Computed values

1. trigonal Be3CS (P3m1), biaxial ε∥ = -3.6%, (0001) plane: PBE+D3(BJ) static dielectric constant κ 16.1
2. cubic aluminum nitride (F-43m): PBE static dielectric constant κ 8.4 [observed: AlN (F-43m): static permittivity = 8.07 (film, from the ellipsometric dielectric function)]